Computed values

[HSE06] In3GaAs4 [R3m], +1.6% biaxial strain in the (0001) plane, other dimensions held: calculated electronic band gap = 0.22 eV; vs expt.: unstrained In0.75Ga0.25As (alloy, F-43m): band gap = 0.57 eV (12 K, band-to-band photoluminescence peak)